rev-vdW-DF2 predicts that TaSi2 in No. 63 has a density of states within about 0.2 eV of the Fermi level of 0.411 states/eV per atom.
PBEsol predicts that Pd2RuMg3Si3 in No. 189 has a density of states within about 0.2 eV of the Fermi level of 0.429 states/eV per atom.
PBEsol gives AlK2F6 in No. 164 (at p = 15 GPa) a bulk modulus of 108 GPa.
As measured, PuO2 (Fm-3m) has a formation enthalpy of -1056 kJ/mol (at 298 K, by calorimetry). SCAN+rVV10 predicts that PuO2 in I41/amd (remark: doubtful: it includes the strain energy of another functional's geometry) has a formation energy of -3.40 eV/atom.
r2SCAN predicts that MgEu4Sr in No. 123 has a shear modulus (Hill average) of 8.84 GPa, a Young's modulus (Hill average) of 22.30 GPa, an elastic constant C11 of 27.84 GPa, an elastic constant C12 of 3.95 GPa, an elastic constant C13 of 13.69 GPa and an elastic constant C33 of 22.52 GPa.
Experiment gives unstrained Al2Sr3O6 (Pa-3) a band gap of 6.3 eV. LAK gives Al2Sr3O6 in No. 139 (under biaxial strain of +2.4% in the (100) plane, other dimensions fixed) a calculated smallest direct gap of 2.849 eV.
PBEsol gives Ni5PdCo3Fe3 in No. 25 (at p = 12 GPa) a volume of 10.6 Å³/atom.
Experiment gives unstrained GeO2 (P3221) a volume of 13.53 Å³/atom (diffraction). rigid-ion Morse (force field) predicts that α-quartz GeO2 in No. 152 (uniaxial strain ε = -0.75% along [1-100]) has a volume of 16.5 Å³/atom.
HSE06 predicts that Na2ZnSnSe4 in I-42m (at 4 GPa) has a volume of 21.8 Å³/atom.
r2SCAN gives Ba6SbP5 in P31m a volume of 35.3 Å³/atom.
LDA predicts that SbSe2 in No. 5 has a hole mass (harmonic mean over directions) of 0.227 m_e.
TM gives SrPdP in P63/mmc a density of states within about 0.2 eV of the Fermi level of 0.570 states/eV per atom.
PBEsol predicts that Pd3Co2In2 in C2/m has a lattice constant a of 8.479 Å, a lattice constant b of 4.076 Å, a lattice constant c of 6.110 Å, a density of 10.63 g/cm³, a mean distance to the nearest neighbour of 2.538 Å and a β of the conventional cell of 99.45 °.
r2SCAN predicts that InTaO4 in Cmcm (-2.4% biaxial strain in the (001) plane) has a hole mass (harmonic mean over directions) of 1.443 m_e, an energy relative to the unstrained cell of 8.861 meV/atom and a mean in-plane stress, positive in tension of -3.954 GPa.
PBEsol+DMFT predicts that Mn2LaGe2N in No. 65 has a largest lasting moment of a d shell in the paramagnet of 2.841 μB and a largest instantaneous moment of a d shell of 3.188 μB.
Experiment gives unstrained CdS (hexagonal, P63mc) an electron mass of 0.21 m_e. HSE06 predicts that wurtzite CdS in No. 186 (uniaxial strain ε = +1% along [1-100]) has a mean electron effective mass of 0.17 m_e.
HSE06 predicts that AgAu in No. 129 has a density of states within about 0.2 eV of the Fermi level of 0.242 states/eV per atom.
vdW-DF-cx gives Al2Ga2BaO7 in No. 155 a mean electron effective mass of 0.46 m_e.
r2SCAN+D3(BJ)-ATM predicts that Pt2VHfSe8 in No. 10 (ferromagnetic) has a formation energy of -0.74 eV/atom.
In the lab, RuSi0.5Ge0.5 (alloy, P213) shows a band gap of 0.2 eV (electrical transport). N12-SX predicts that Ru2GeSi in No. 4 has a calculated band gap of 0.75 eV.
PBEsol predicts that GaIn3BSb5 in No. 160 has a formation energy of 0.17 eV/atom.
evGW@r2SCAN predicts that AuSbS2 in No. 62 has an onset of strong absorption (10 per μm) of 1.954 eV, a reflectance at 589 nm of 42.14 %, a refractive index at 589 nm of 4.558, an extinction coefficient at 589 nm of 0.787, a refractive index at 193 nm of 1.907 and an extinction coefficient at 193 nm of 2.022.
r2SCAN gives CaZnCdSO6 in R3 (remark: doubtful) a hole mass (harmonic mean over directions) of 6.826 m_e.
EAM (force field) predicts that CuAlCo5 in No. 107 (+0.8% equibiaxial strain in (001)) (remark: doubtful: it relaxed to a cell whose proportions differ from the given one's by over 8%) has an energy relative to the unstrained cell of 0.429 meV/atom and a mean in-plane stress, positive in tension of 0.690 GPa.